* Y3Ga8 in Immm: PBEsol formation energy -0.6 eV per atom
* B3AlP4 in P-4m2: MACE-MPA-0 (machine-learned potential) formation energy -0.3 eV per atom
* Ga3NP2 in P3m1: WC (remark: doubtful: it includes the strain energy of another functional's geometry) formation energy -0.3 eV per atom
* CrCoB8 in C2/m: PW91 (remark: doubtful: it includes the strain energy of another functional's geometry) formation energy -0.1 eV per atom
* SbGaSeTe₂ in R3m: PBE+D3(BJ) formation energy -0.2 eV per atom
* LiPd₄Au₂Cd in Pmmm: LDA formation energy -0.2 eV per atom
* KCoO₂ in I-42d: LDA (remark: doubtful: it includes the strain energy of another functional's geometry) formation energy -1.4 eV per atom
* Bi₂TiCrO₈ in I-4: PBE (remark: doubtful) formation energy -1.9 eV per atom
* ordered In₀.₆Ga₀.₄As in R3m: PET-OMat-S (machine-learned potential) formation energy -0.2 eV per atom
* Ca₃PbF₈ in P4/mmm: PBE formation energy -3.5 eV per atom
* InB3N4 in C2/m: rev-vdW-DF2 formation energy -0.6 eV per atom
* NaInI4 in P3m1: LDA+SOC formation energy -0.9 eV per atom
* Li₈GeO₆ in R-3: SevenNet-0+D3(BJ) (machine-learned potential) formation energy -2.0 eV per atom
* AlBP₂ in P3m1: r2SCAN (remark: doubtful: it includes the strain energy of another functional's geometry) formation energy 0.0 eV per atom
* Ba₂BiSbS₆ in Fm-3m: LDA formation energy -1.0 eV per atom
* Ga2AlPAs2 in Imm2: PET-OMat-S (machine-learned potential) formation energy -0.4 eV per atom
* ordered Mg₂Sn₀.₅Si₀.₅O₄ in P3m1: PBEsol formation energy -2.5 eV per atom
* CuAg in Pm-3m: PET-OMat-S (machine-learned potential) formation energy 0.1 eV per atom
* ordered MgSn₀.₅Ge₀.₅O₃ in R3: PBEsol formation energy -2.2 eV per atom
* KTlBr2 in P-3m1: PBE formation energy -1.4 eV per atom
* Nb5MoC3As3 in P3m1: PBE formation energy -0.4 eV per atom
* ordered Hf₀.₅Ti₀.₅O₂ in Pc: LDA formation energy -3.7 eV per atom; vs observed: HfTiO4 (orthorhombic alpha-PbO2 type, disordered, Pbcn): formation enthalpy -2034 kJ/mol, or -3.513 eV/atom (powder, 298 K, oxide-melt solution calorimetry with tabulated oxide enthalpies)
* WMo3S8 in P-6m2: rev-vdW-DF2 formation energy -1.0 eV per atom
* Li₅Ti₂Ni₅O₁₂ in C2: PBE+U formation energy -2.1 eV per atom
* Ga3Sb2PAs4 in R3m: PBE formation energy 0.0 eV per atom
* Hf₃TaN₄ in R-3m: PET-OMat-S (machine-learned potential) formation energy -1.6 eV per atom
* Zr2NbO6 in P-3m1: PBE formation energy -3.0 eV per atom
* Au₃Hg₂ in C2/m: PBEsol formation energy 0.0 eV per atom
* RuCu in P-6m2: SevenNet-l3i5 (machine-learned potential) formation energy 0.3 eV per atom
* ordered InP₀.₂As₀.₈ in R3m: r2SCAN formation energy -0.4 eV per atom
* Mn3Fe3Sn2N2 in P-4m2: MACE-MPA-0 (machine-learned potential) formation energy -0.1 eV per atom
* InGa2AlO6 in Cm: r2SCAN (remark: doubtful: it includes the strain energy of another functional's geometry) formation energy -2.3 eV per atom